Calculations on orthorhombic Al2Se2S in Imm2 with Boltzmann equation in r2SCAN yield a share of the lattice thermal conductivity that is tunnelling between modes at 300 K by the Boltzmann equation in r2SCAN of 0.52 %, a ratio of the lattice thermal conductivity in r2SCAN at 300 K in the best direction to that in the worst of 2.27, a lattice thermal conductivity in r2SCAN at 300 K in the worst direction of 8.88 W/(m K), a mean width of the phonons, as a share of their frequency, in r2SCAN at 300 K of 0.8 % and a mean lattice thermal conductivity at 300 K by the Boltzmann equation in r2SCAN of 13.10 W/(m K).
With Boltzmann equation in r2SCAN+D4, we obtain for monoclinic BiSe2 (bismuth diselenide) in C2/m a share of the lattice thermal conductivity that is tunnelling between modes at 300 K by the Boltzmann equation in r2SCAN of 10.97 %, a mean lattice thermal conductivity at 300 K by the Boltzmann equation in r2SCAN of 1.22 W/(m K), a mean width of the phonons, as a share of their frequency, in r2SCAN with dispersion forces at 300 K of 3.9 %, a lattice thermal conductivity in r2SCAN with dispersion forces at 300 K in the worst direction of 0.482 W/(m K) and a ratio of the best direction's lattice thermal conductivity to the worst's at 300 K by the Boltzmann equation in r2SCAN of 4.27.
With Boltzmann equation in r2SCAN+rVV10, we obtain for tetragonal In5AgSe8 in P-42m a share of the lattice thermal conductivity that is tunnelling between modes at 300 K by the Boltzmann equation in r2SCAN of 6.27 %, a ratio of the best direction's lattice thermal conductivity to the worst's at 300 K by the Boltzmann equation in r2SCAN of 2.60, a lattice thermal conductivity in its worst direction at 300 K by the Boltzmann equation in r2SCAN of 0.90 W/(m K), a mean width of the phonons, as a share of their frequency, at 300 K by the Boltzmann equation in r2SCAN of 1.98 % and a mean lattice thermal conductivity at 300 K by the Boltzmann equation in r2SCAN of 1.86 W/(m K).
Calculations on chalcopyrite ZnSiSb2 with Boltzmann equation in r2SCAN+rVV10 yield a share of the lattice thermal conductivity that is tunnelling between modes at 300 K by the Boltzmann equation in r2SCAN of 0.62 %, a ratio of the best direction's lattice thermal conductivity to the worst's at 300 K by the Boltzmann equation in r2SCAN of 1.07, a lattice thermal conductivity in its worst direction at 300 K by the Boltzmann equation in r2SCAN of 20.45 W/(m K), a mean width of the phonons, as a share of their frequency, at 300 K by the Boltzmann equation in r2SCAN of 0.56 % and a mean lattice thermal conductivity in r2SCAN with dispersion forces at 300 K of 21.3 W/(m K).
With Boltzmann equation in r2SCAN+rVV10, we obtain for corundum-type Mg4Ta2O9 in P-3c1 a share of the lattice thermal conductivity that is tunnelling between modes at 300 K by the Boltzmann equation in r2SCAN of 6.00 %, a ratio of the lattice thermal conductivity in r2SCAN with dispersion forces at 300 K in the best direction to that in the worst of 1.12, a lattice thermal conductivity in r2SCAN with dispersion forces at 300 K in the worst direction of 8.19 W/(m K), a mean width of the phonons, as a share of their frequency, in r2SCAN with dispersion forces at 300 K of 1.5 % and a mean lattice thermal conductivity at 300 K by the Boltzmann equation in r2SCAN of 8.53 W/(m K).
Calculations on hexagonal monocalcium aluminate with Boltzmann equation in r2SCAN yield a share of the lattice thermal conductivity that is tunnelling between modes at 300 K by the Boltzmann equation in r2SCAN of 33.06 %, a mean width of the phonons, as a share of their frequency, at 300 K by the Boltzmann equation in r2SCAN of 2.31 % and a mean lattice thermal conductivity in r2SCAN at 300 K of 2.48 W/(m K).
With Boltzmann equation in r2SCAN+rVV10, we obtain for monoclinic InSbS4 in P2/m a share of the lattice thermal conductivity that is tunnelling between modes at 300 K by the Boltzmann equation in r2SCAN of 1.74 %, a ratio of the lattice thermal conductivity in r2SCAN with dispersion forces at 300 K in the best direction to that in the worst of 6.44, a lattice thermal conductivity in its worst direction at 300 K by the Boltzmann equation in r2SCAN of 1.79 W/(m K), a mean width of the phonons, as a share of their frequency, in r2SCAN with dispersion forces at 300 K of 2.2 % and a mean lattice thermal conductivity at 300 K by the Boltzmann equation in r2SCAN of 7.82 W/(m K).
Calculations on Gd3AlO6 in Cmc21 with Boltzmann equation in r2SCAN yield a share of the lattice thermal conductivity that is tunnelling between modes at 300 K by the Boltzmann equation in r2SCAN of 8.00 % and a mean width of the phonons, as a share of their frequency, in r2SCAN at 300 K of 2.0 %.
Calculations on LiLa2FeO6 in R-3 with Boltzmann equation in r2SCAN yield a share of the lattice thermal conductivity that is tunnelling between modes at 300 K by the Boltzmann equation in r2SCAN of 16.19 % and a mean width of the phonons, as a share of their frequency, at 300 K by the Boltzmann equation in r2SCAN of 3.71 %.
With Boltzmann equation in r2SCAN, we obtain for orthorhombic Pb2SrBaO6 in Pmc21 a share of the lattice thermal conductivity that is tunnelling between modes at 300 K by the Boltzmann equation in r2SCAN of 23.07 %, a ratio of the best direction's lattice thermal conductivity to the worst's at 300 K by the Boltzmann equation in r2SCAN of 1.04, a lattice thermal conductivity in its worst direction at 300 K by the Boltzmann equation in r2SCAN of 2.18 W/(m K), a mean width of the phonons, as a share of their frequency, at 300 K by the Boltzmann equation in r2SCAN of 5.22 % and a mean lattice thermal conductivity in r2SCAN at 300 K of 2.23 W/(m K).
With Boltzmann equation in r2SCAN, we obtain for B1 indium nitride a share of the lattice thermal conductivity that is tunnelling between modes at 300 K by the Boltzmann equation in r2SCAN of 1.94 %, a ratio of the best direction's lattice thermal conductivity to the worst's at 300 K by the Boltzmann equation in r2SCAN of 1.00, a lattice thermal conductivity in its worst direction at 300 K by the Boltzmann equation in r2SCAN of 14.48 W/(m K), a mean width of the phonons, as a share of their frequency, at 300 K by the Boltzmann equation in r2SCAN of 4.61 % and a mean lattice thermal conductivity at 300 K by the Boltzmann equation in r2SCAN of 14.48 W/(m K). When InN (P63mc) is measured, the thermal conductivity is 120 W/(m K) (295 K).
Calculations on MgHgZn2Se4 in I-42m with Boltzmann equation in r2SCAN yield a share of the lattice thermal conductivity that is tunnelling between modes at 300 K by the Boltzmann equation in r2SCAN of 4.00 %, a ratio of the best direction's lattice thermal conductivity to the worst's at 300 K by the Boltzmann equation in r2SCAN of 1.22, a lattice thermal conductivity in its worst direction at 300 K by the Boltzmann equation in r2SCAN of 2.34 W/(m K), a mean width of the phonons, as a share of their frequency, at 300 K by the Boltzmann equation in r2SCAN of 2.20 % and a mean lattice thermal conductivity in r2SCAN at 300 K of 2.7 W/(m K).
With Boltzmann equation in r2SCAN, we obtain for monoclinic ScNbO4 (scandium niobate) in C2/m a share of the lattice thermal conductivity that is tunnelling between modes at 300 K by the Boltzmann equation in r2SCAN of 4.89 %, a ratio of the best direction's lattice thermal conductivity to the worst's at 300 K by the Boltzmann equation in r2SCAN of 2.05, a lattice thermal conductivity in its worst direction at 300 K by the Boltzmann equation in r2SCAN of 6.68 W/(m K), a mean width of the phonons, as a share of their frequency, at 300 K by the Boltzmann equation in r2SCAN of 2.10 % and a mean lattice thermal conductivity in r2SCAN at 300 K of 9.36 W/(m K).
With Boltzmann equation in r2SCAN, we obtain for orthorhombic Dy2TeS2 in Immm a share of the lattice thermal conductivity that is tunnelling between modes at 300 K by the Boltzmann equation in r2SCAN of 1.70 %, a ratio of the best direction's lattice thermal conductivity to the worst's at 300 K by the Boltzmann equation in r2SCAN of 1.98, a lattice thermal conductivity in its worst direction at 300 K by the Boltzmann equation in r2SCAN of 2.88 W/(m K), a mean width of the phonons, as a share of their frequency, in r2SCAN at 300 K of 4.0 % and a mean lattice thermal conductivity at 300 K by the Boltzmann equation in r2SCAN of 4.52 W/(m K).
With Boltzmann equation in r2SCAN, we obtain for t-aluminum fluoride a share of the lattice thermal conductivity that is tunnelling between modes at 300 K by the Boltzmann equation in r2SCAN of 30.00 % and a mean width of the phonons, as a share of their frequency, in r2SCAN at 300 K of 2.0 %.
With Boltzmann equation in r2SCAN, we obtain for orthorhombic GaLiTeS in I212121 a share of the lattice thermal conductivity that is tunnelling between modes at 300 K by the Boltzmann equation in r2SCAN of 1.75 %, a ratio of the best direction's lattice thermal conductivity to the worst's at 300 K by the Boltzmann equation in r2SCAN of 1.30, a lattice thermal conductivity in its worst direction at 300 K by the Boltzmann equation in r2SCAN of 4.52 W/(m K), a mean width of the phonons, as a share of their frequency, at 300 K by the Boltzmann equation in r2SCAN of 1.45 % and a mean lattice thermal conductivity at 300 K by the Boltzmann equation in r2SCAN of 5.09 W/(m K).